Simulation summary

* WMoS₃Se (No. 156), (0001) plane strained biaxially by -1%: HSE06@PBE calculated electronic band gap 1.24 eV
* TiTaSi₄ (No. 22), +3% [100] uniaxial strain: r2SCAN calculated electronic band gap 0.00 eV
* ordered Sn₀.₀₆₂₅Ge₀.₁₈₇₅Si₀.₇₅ (No. 8), (100) plane strained biaxially by +2.4%: HSE06@PBE (remark: doubtful: the step to a band edge, which was taken from another method's bands, may not hold here) calculated electronic band gap 0.69 eV
* SiO2 (Fddd): HSE06@PBE calculated electronic band gap 7.53 eV [measured: SiO2 (phase not stated): band gap 8.8 eV]
* bismuth(III) telluride (Bi₂Te₃) (No. 166), (0001) plane strained biaxially by +2.4%: PBE+D3(BJ) (remark: doubtful: the gap is so narrow that the bands may be crossed or inverted) calculated electronic band gap 0.13 eV [measured: unstrained Bi2Te3 (rhombohedral, R-3m): band gap 0.14 eV (ceramic, 300 K, FTIR optical absorption)]
* Si4GeSn3 (Cm), -4.5% biaxial strain in the (001) plane, other dimensions held: PBEsol calculated electronic band gap 0.00 eV
* strontium bromoiodide (SrIBr) (No. 129): HSE06+D3(BJ) calculated electronic band gap 4.06 eV [measured: SrIBr (Pnma): optical gap 5.7 eV (78 K)]
* ZrTi₃Mo₄Si₈ (No. 5), -2.25% [100] uniaxial strain: PBEsol calculated electronic band gap 0.00 eV